Calculated properties

| Formula | Symmetry | Case | experiment | Functional | Remark | Calculated band gap [eV] |
|---|---|---|---|---|---|---|
| CaZrN₂ | R3̄m, #166 | +1% isotropic strain within the (0001) plane | - | LDA (VWN) | - | 0.43 |
| MgY₂Sc | P4/mmm, #123 | - | - | PBEsol | doubtful: it relaxed to a cell whose proportions differ from the given one's by over 8% | 0.00 |
| TlYS₂ | R3m, #160 | - | - | HSE06 | - | 2.07 |
| MgCd₃F₈ | Immm, #71 | - | - | HSE06 | - | 5.53 |
| chalcopyrite CuBS₂ | - | uniaxial [001] strain of +1.5% | unstrained CuBS2 (I-42d): band gap 3.61 eV (powder, UV-Vis diffuse reflectance) | DD-RSH-CAM | - | 3.18 |
| MgHfN2 | R-3m | -1.5% uniaxial strain along [0001] | - | LDA | - | 1.11 |
| SnGe₅Si₂ | Amm2, #38 | - | - | PBEsol | - | 0.00 |
| SrCaN4 | C2 | -1% uniaxial strain along [010] | - | HSE06 | - | 0.00 |
| MgGa₂S₃Te | P1, #1 | - | - | HSE06 | - | 3.12 |
| AlGa₄PAs₄ | R3m, #160 | at 2 GPa | - | evGW0@r²SCAN | - | 2.04 |
| c-trizirconium tetranitride | I4̄3d, #220 | -0.5% isotropic strain within the (110) plane | unstrained Zr3N4 (cubic (c-Zr3N4), I-43d): band gap 1.6 eV | HSE06 | - | 1.54 |
| magnesium fluorotitanate | Fm3̄m, #225 | lattice fixed to that of MgZrF₆ | - | HSE06 | - | 6.62 |
| zinc orthosilicate | Imma, #74 | - | Zn2SiO4 (willemite, R-3): band gap 5.4 eV | HSE06 | - | 4.00 |
| LaScTa2O8 | C2 | -2% biaxial strain in the (100) plane | - | GW (G0W0 from HSE06) | - | 5.96 |
| PbMgSe₂ | R3m, #160 | - | - | MS-PBEl | - | 1.68 |
| Li₂BaTe₂ | I4/mmm, #139 | - | - | PBEsol+D3(BJ) | - | 0.97 |